Computed values

| Compound | Symmetry | Case | Theory | V/N [Å³ per atom] | experiment |
|---|---|---|---|---|---|
| 3C-SiC | - | - | r²SCAN | 10.3 | volume = 10.35 Å³/atom (diffraction) |
| CdCaLi₂ | Fm3̄m | - | r²SCAN | 22.8 | - |
| SrGe₂P₂ | P4₂mc | - | r²SCAN | 23.6 | - |
| LuBC | Cmcm | - | PBE | 11.9 | - |
| LiHoC₂O₆ | R3̄ | - | r²SCAN | 10.5 | - |
| Al₃BeZrSc | R3̄m | - | r²SCAN | 16.7 | - |
| LiGaSiTe4 | I-4 | - | r²SCAN | 32.1 | - |
| FeOCl-type ZrNI | - | - | vdW-DF-cx | 24.0 | - |
| Rb2HgCdBr6 | Fm-3m | - | r²SCAN+rVV10 | 33.2 | - |
| CdZr₃C | Pm3̄m | - | PBEsol | 18.5 | - |
| Ag2WO4 | P1 | - | r²SCAN | 14.9 | - |
| M'-TaLuO₄ | - | spin-unpolarized | r²SCAN | 11.9 | TaLuO4 (P2/c): volume = 11.92 Å³/atom (diffraction) |
| Zr4P3Te2 | R3m | - | r²SCAN+rVV10 | 22.2 | - |
| GaPd₂V₂ | I4/mmm | - | PBE | 14.4 | - |
| TiBe | Cmcm | - | r²SCAN | 13.0 | - |
| Na4HgTlSb | R3m | - | PBE | 29.2 | - |
| AlCaLiF₆ (LiCAF) | - | - | r²SCAN | 11.6 | volume = 11.57 Å³/atom (diffraction) |
| HgKSb | P4/nmm | - | r²SCAN | 32.6 | - |
| LiTe₃ | R3̄m | spin-unpolarized | r²SCAN | 28.2 | LiTe3 (P-3c1): volume = 29.25 Å³/atom (diffraction) |
| Sn₁₂As₂P₇ | P3̄m1 | - | r²SCAN | 23.8 | - |
| GaRbSi₂Te₆ | P1 | - | r²SCAN+rVV10 | 34.0 | - |
| W₄YNa₅O₁₆ | I4₁/a | - | r²SCAN | 13.8 | volume = 14.26 Å³/atom (300 K, diffraction) |
| Sn₂Cs₂Ge₂O₇ | P3̄m1 | - | r²SCAN | 19.5 | - |
| YTlO₂ | R3̄m | - | r²SCAN | 16.9 | - |